Hf2TiCo2Si3 (Cmcm) was studied in DFT (r2SCAN), where its magnetic moment equals 0.00 μB/atom. orthorhombic Fe<sub>3</sub>Sn (Pmmn, No. 59) was studied in DFT (r2SCAN), where its magnetic moment equals 2.01 μB/atom. Measurements on Fe3Sn (P63/mmc) find a saturation moment per atom of 1.7 μB (single crystal, 2 K, SQUID magnetometry). Within r²SCAN+U, trigonal MnSnVF<sub>6</sub> (P-31c, No. 163) is found to have a magnetic moment of 0.22 μB/atom. V4P3 (Cmcm) was studied in DFT (r2SCAN), where its magnetic moment equals 0.00 μB/atom.